Calculated properties

| crystal | space group | case | theory | remark | result | measured |
|---|---|---|---|---|---|---|
| ZnCdSe2 | I-42d, No. 122 | - | DFT (LDA) | - | atomic volume 24.2 Å³/atom | - |
| MoWSe4 | - | 2D sheet, -2% biaxial strain in its plane | DFT-PBE | - | electron band mass 0.66 m0 | - |
| zinc blende cadmium monoxide | - | +2% biaxial strain in the (110) plane, other dimensions held | MACE-MPA-0 (machine-learned potential) | - | elastic strain energy 8.030 meV atom⁻¹; mean in-plane stress (negative in compression) 3.627 GPa | - |
| RhCoTlF6 | P4_2nm, No. 102 | - | PBE+U | - | ΔHf -1.96 eV atom⁻¹ | - |
| elemental bismuth (Bi) | Fm-3m, No. 225 | - | SevenNet-l3i5 (machine-learned potential) | - | atomic volume 31.6 Å³/atom | Bi (R-3m): volume 35.07 Å³/atom (78 K, diffraction) |
| AgCuAl2 | P-3m1 | - | DFT-PBE | - | DOS near EF (about ±0.2 eV) 0.386 states/eV per atom; average electron speed at the Fermi level 10.04 10⁵ m/s | - |
| AuLi2As | Fm-3m, No. 225 | - | PW91 | - | minimum optical phonon frequency ω_min at the Γ point (imaginary modes negative) 77.49 cm⁻¹ | - |
| Cs2Ge2Cl3Br3 | P-4m2, No. 115 | - | DFT-PBE | - | harmonic mean of the directional hole effective masses 0.094 m0 | - |
| AlGa3N4 | R-3m, No. 166 | -0.75% biaxial strain in the (0001) plane | PBE+D4 | - | electron band mass 0.26 m0 | - |
| FeCoPdMn | Pmmm | - | DFT (LDA) | - | magnetic moment 2.10 μ_B/atom | - |
| Al7GaP4As4 | Pmm2 | - | GFN1-xTB (tight binding) | without LO-TO splitting | top zone-centre optical mode 396 cm⁻¹ | - |
| Sn2CuAg | P-6m2, No. 187 | - | PET-OMat-S (machine-learned potential) | without LO-TO splitting | top zone-centre optical mode 200 cm⁻¹ | - |
| In2Ag2SeTe3 | Pm, No. 6 | Pm order with 50% unlike pairs | r2SCAN+rVV10 | doubtful: it includes the strain energy of another functional's geometry | energy relative to the ordered C2 structure 65.02 meV atom⁻¹ | - |
| Zn2EuNa | P4/mmm, No. 123 | at 1 GPa | DFT-PBE | - | a-axis lattice constant 3.632 Å; cell parameter along the c axis 7.257 Å; ρ 5.304 g/cm3; mean nearest-neighbor separation 3.135 Å; shortest Zn–neighbor distance in the first coordination shell 3.125 Å; maximum first-shell bond length around zinc 3.164 Å | - |
| SrPbF4 | R-3m | +1% biaxial strain in the (0001) plane | MACE-MPA-0 (machine-learned potential) | - | atomic volume 17.7 Å³/atom | - |
| titanium(IV) oxide (TiO2) | Fd-3m, No. 227 | - | DFT (LDA) | - | one-third of the trace of the high-frequency dielectric tensor 3.246; direction-averaged n(0) 1.802; birefringence (ne − no) 0.000; minimum optical phonon frequency ω_min at the Γ point (imaginary modes negative) 30.38 cm⁻¹ | TiO2 (phase not stated): refractive index 2.71 (polymorph); TiO2 (rutile, P42/mnm): electronic permittivity 7.3 (square of refractive index), size of the birefringence 0.279 (single crystal, at 650 nm) |